DFT results

Compound, Space group, System, Theory, Remark, Result, measured
(101̄0)-oriented Hf₂CO surface, "R3̄m, rhombohedral", 3.8-Å-thick slab, PBE, -, work function 3.4 eV, -
PtZnAl4, I422, -, PET-OMat-S (machine-learned potential), -, volume 16 Å³/atom, -
SnSi4C5, P3m1, "P substituting for C (site 3 of 5), 1 in 15", HSEsol, doubtful, net spin moment of the cell 0.500 μB; largest spin moment on one atom 0.014 μB, -
MnIr₃Si₄, "R3, rhombohedral", -, RPBE, -, magnetic moment 0.2 μB/atom, -
c-boron nitride, -, "V(N)⁰, 32-atom cell, B-rich growth conditions", SevenNet-0 (machine-learned potential), -, formation energy 3.5 eV, -
4H-ZnS, P63mc, "In substituting for Zn (site 2 of 2), 6.25% In", HSE06, doubtful, calculated widest gap near the Fermi level 2.353 eV; net spin moment of the cell 0.500 μB; largest spin moment on one atom 0.107 μB, "undoped ZnS (4H, P63mc): band gap 3.85 eV"
(112̄0)-oriented ordered CdS₀.₇₅Te₀.₂₅ surface, "R3̄m, rhombohedral", 7.8-Å-thick slab, AM05, doubtful: it includes the strain energy of another functional's geometry, surface energy 0.5 J/m2, -
ordered In₀.₂₅Ga₀.₂₅Al₀.₅N, "Cm, monoclinic", -, PBE+D3(BJ), doubtful: it includes the strain energy of another functional's geometry, formation energy -0.8 eV/atom, -
zinc-blende gallium nitride, "F4̄3m, cubic", -, PBE0@PBE, -, calculated band gap 3.7 eV, "band gap 3.3 eV (zincblende, low temperature)"
HfTiO4, P21, "(100) surface, 14.8 Å film", PBE+U, -, electron affinity 4.6 eV, -
(101̄0)-oriented Hf₂TiCN₂ surface, "P3̄m1, trigonal", 8.3-Å-thick slab, MS2, -, work function 3.7 eV, -
CdCl2, R-3m, "sheet, 2 layers", PBE+D3(BJ), -, mean distance to the nearest neighbour 2.656 Å; height between the outermost atoms 8.822 Å; mean spacing of the layers 5.904 Å, -
In₆SbP₃As₂, "P3m1, trigonal", -, LDA, -, formation energy -0.2 eV/atom, -
LiAg₃Cl₄, "C2/m, monoclinic", -, PBE, without LO-TO splitting, highest zone-center phonon 205 cm-1, -
BaCdAlSi₂, "P3m1, trigonal", "V(Si)⁰ (next to 1 Al and 3 Cd), 30-atom supercell", PBE, -, mean outward shift of the defect site's first shell of neighbours -0.133 Å; largest shift of a host atom 0.219 Å, -
ordered Hf₀.₇₅Ti₀.₂₅O₂, "I4̄2m, tetragonal", -, HSE03, -, calculated widest gap near the Fermi level 4.748 eV; calculated gap between filled and empty levels 4.748 eV, -
LiLaSb₂, "P4/nmm, tetragonal", "Y(La), substitution level 1/8", PET-MAD-S 1.6 (machine-learned potential), -, substitution energy 0.5 eV, -
alpha-cristobalite-like carbon dioxide, "P4₁2₁2, tetragonal", -, r2SCAN+D3(BJ), -, volume 7 Å³/atom, "CO2 (Pa-3): volume 14.82 Å³/atom (150 K, diffraction)"
(101̄1)-oriented hexagonal lanthanum oxysulfide surface, -, 6.2-Å-thick slab, r2SCAN, -, calculated band gap 3.5 eV, -
(110)-oriented thortveitite-type magnesium pyroarsenate surface, -, 15.3-Å-thick slab, PET-OMat-S (machine-learned potential), -, surface energy 0.5 J/m2, -
Ge₂SiN₄, "I4̄2d, tetragonal", "vanadium-on-Si substitution, substitution level 1/4", LDA, -, net spin moment of the cell 1 μB; largest spin moment on one atom 1.012 μB, -
CrOCl, Pmmn, "sheet, 3 layers", r2SCAN, -, ionization potential 6.4 eV, -
ordered Sn₀.₁₂₅Ge₀.₁₂₅Si₀.₇₅, "P4̄2m, tetragonal", "Si(Ge)⁰, 32-atom cell, chemical potentials of the pure elements", PET-MAD-S 1.6 (machine-learned potential), -, formation energy 0.0 eV, -
(112̄0)-oriented ordered PbTe₀.₅S₀.₅ surface, "R3̄m, rhombohedral", 8.7-Å-thick slab, optB88-vdW, -, calculated band gap 1.2 eV, -
CrSi (chromium monosilicide), "P2₁3, cubic", "(001)-oriented surface, 11.4-Å-thick slab", PBEsol, doubtful, density of states within about 0.2 eV of the Fermi level 1.032 states/eV per atom, -
(010)-oriented Pb₃Se₂Te surface, "C2/m, monoclinic", 20.2-Å-thick slab, PBE, -, surface energy 0.3 J/m2, -
NiAs-type PtSb, P63/mmc, "neutral Sb interstitial, 32-atom cell", PBE, -, largest shift of a host atom 2.191 Å, -
(112̄0)-oriented CsCd₄P₃ surface, "R3̄m, rhombohedral", 4.3-Å-thick slab, r2SCAN, -, electron affinity 2.0 eV, -
Cd₂ZnCl₆, "C2/m, monoclinic", -, PBE+D3(BJ), without LO-TO splitting, highest zone-center phonon 236 cm-1, -
ordered BiSbS₀.₅Te₂.₅, "Pm, monoclinic", "free-standing 2D crystal, 1L", PBE+D3(BJ), doubtful, electron affinity 4.5 eV, -
ordered Ga₀.₅Al₀.₅P, "Cm, monoclinic", "V(Ga)⁰ (site 2 of 2), 32-atom supercell", LDA, -, net spin moment of the cell 1.085 μB; largest spin moment on one atom 0.153 μB, -
(010)-oriented CoPd₂Ni₃ surface, "Amm2, orthorhombic", 5.6-Å-thick slab, r2SCAN, -, work function 4.7 eV, -